TiSiO4 (No. 65) | SevenNet-l3i5 (machine-learned potential) (remark: without LO-TO splitting) | highest optical phonon frequency at Γ: 794 cm^-1
ε-InSe, -2.4% (0001) biaxial strain | LDA (remark: without LO-TO splitting) | highest optical phonon frequency at Γ: 241 cm^-1; vs lab value: unstrained InSe (P-6m2): highest zone-centre phonon = 226 cm⁻¹ (Raman scattering)
B2AsSb (No. 156) | PBE (remark: without LO-TO splitting) | highest optical phonon frequency at Γ: 651 cm^-1
InB3As4 (No. 215) | LDA (remark: without LO-TO splitting) | highest optical phonon frequency at Γ: 609 cm^-1
α-GaN | r2SCAN (remark: without LO-TO splitting) | highest optical phonon frequency at Γ: 697 cm^-1; vs lab value: highest zone-centre phonon = 692 cm⁻¹ (300 K, inelastic x-ray scattering)
NiAs-type MoN, -4.5% [1-100] uniaxial strain | PBE (remark: without LO-TO splitting) | highest optical phonon frequency at Γ: 624 cm^-1
WTiSi4 (No. 65) | MACE-MPA-0 (machine-learned potential) (remark: without LO-TO splitting) | highest optical phonon frequency at Γ: 398 cm^-1
TaCoW2 (F-43m) | PBEsol (remark: not the ground state; without LO-TO splitting) | highest optical phonon frequency at Γ: 200 cm^-1
2H-AlCuO2 | LDA (remark: without LO-TO splitting) | highest optical phonon frequency at Γ: 862 cm^-1; vs lab value: AlCuO2 (delafossite, R-3m): highest zone-centre phonon = 767 cm⁻¹ (powder, Raman spectroscopy)
NiCrSTe (No. 156) | SevenNet-l3i5 (machine-learned potential) (remark: doubtful: it relaxed to a cell whose proportions differ from the given one's by over 8%; without LO-TO splitting) | highest optical phonon frequency at Γ: 247 cm^-1
InTe (No. 194), uniaxially strained by +1.5% along [11-20], zero transverse strain | PBE+D3(BJ) (remark: without LO-TO splitting) | highest optical phonon frequency at Γ: 200 cm^-1
NbTiGe2 (No. 166) | SevenNet-l3i5 (machine-learned potential) (remark: without LO-TO splitting) | highest optical phonon frequency at Γ: 265 cm^-1
Ba2HfPbO6 (P4/mmm) | SevenNet-0 (machine-learned potential) (remark: without LO-TO splitting) | highest optical phonon frequency at Γ: 684 cm^-1
SiO2 (P6322), -1.2% biaxial strain in the (0001) plane | SevenNet-0+D3(BJ) (machine-learned potential) (remark: without LO-TO splitting) | highest optical phonon frequency at Γ: 1232 cm^-1; vs lab value: unstrained SiO2 (P42/mnm): highest zone-centre phonon = 966.2 cm⁻¹ (Raman)
RuZrVN3 (No. 174) | PET-OMat-S (machine-learned potential) (remark: without LO-TO splitting) | highest optical phonon frequency at Γ: 616 cm^-1
LaLi3PAs (No. 156) | SevenNet-0 (machine-learned potential) (remark: without LO-TO splitting) | highest optical phonon frequency at Γ: 381 cm^-1
In3GaScN5 (R3m) | PET-OMat-S (machine-learned potential) (remark: without LO-TO splitting) | highest optical phonon frequency at Γ: 620 cm^-1
WTaS4, freestanding sheet, +0.75% in-plane uniaxial strain perpendicular to the shortest lattice vector | MACE-MPA-0 (machine-learned potential) (remark: without LO-TO splitting) | highest optical phonon frequency at Γ: 384 cm^-1
ZnHgSSe (No. 160), +3% (0001) biaxial strain | PBE (remark: without LO-TO splitting) | highest optical phonon frequency at Γ: 247 cm^-1
TiZrCa2O6 (No. 99) | SevenNet-l3i5 (machine-learned potential) (remark: doubtful: it relaxed to a cell whose proportions differ from the given one's by over 8%; without LO-TO splitting) | highest optical phonon frequency at Γ: 831 cm^-1
Ta2ZrHfO8 (No. 21) | CHGNet 0.3.0 (machine-learned potential) (remark: without LO-TO splitting) | highest optical phonon frequency at Γ: 508 cm^-1
Fe4Mn (I4/mmm) | MEAM (force field) (remark: without LO-TO splitting) | highest optical phonon frequency at Γ: 277 cm^-1
TiO2 (No. 154) | rigid-ion Morse (force field) (remark: without LO-TO splitting) | highest optical phonon frequency at Γ: 952 cm^-1; vs lab value: TiO2 (rutile, P42/mnm): highest zone-centre phonon = 826 cm⁻¹ (B2g, highest Raman-active mode)
Ge2SiN4 (No. 9) | PBEsol (remark: without LO-TO splitting) | highest optical phonon frequency at Γ: 884 cm^-1
SnGeO4 (No. 65) | rigid-ion Morse (force field) (remark: without LO-TO splitting) | highest optical phonon frequency at Γ: 917 cm^-1
MnFe (No. 221), P = 10 GPa | PBE (remark: without LO-TO splitting) | highest optical phonon frequency at Γ: 269 cm^-1
otavite (CdCO3), -3.6% (10-10) biaxial strain | PBE (remark: without LO-TO splitting) | highest optical phonon frequency at Γ: 1376 cm^-1; vs lab value: unstrained CdCO3 (R-3c): highest zone-centre phonon = 1393 cm⁻¹ (powder, Raman at ambient conditions)
GeSiO4 (No. 65) | PBEsol (remark: without LO-TO splitting) | highest optical phonon frequency at Γ: 875 cm^-1
anatase HfO2 | MACE-MPA-0+D3(BJ) (machine-learned potential) (remark: without LO-TO splitting) | highest optical phonon frequency at Γ: 581 cm^-1; vs lab value: HfO2 (P21/c): highest zone-centre phonon = 773 cm⁻¹ (Raman scattering)
calcite-type InBO3 | r2SCAN (remark: without LO-TO splitting) | highest optical phonon frequency at Γ: 1239 cm^-1
Zn2CdMgS4 (No. 156) | PBE (remark: without LO-TO splitting) | highest optical phonon frequency at Γ: 370 cm^-1
WTaC2 (No. 123) | MACE-MPA-0 (machine-learned potential) (remark: without LO-TO splitting) | highest optical phonon frequency at Γ: 434 cm^-1